First-principles data

barium triselenide [Pc, #7]
functional: evGW0@r²SCAN
computed widest gap near the Fermi level: 1.669 eV
computed gap between filled and empty levels: 1.669 eV
expt.: BaSe3 (P-421m): band gap 1.6 eV (powder, optical absorption edge)

Cs2AgAs [Cmcm]
functional: HSE06
computed widest gap near the Fermi level: 1.656 eV
computed gap between filled and empty levels: 1.656 eV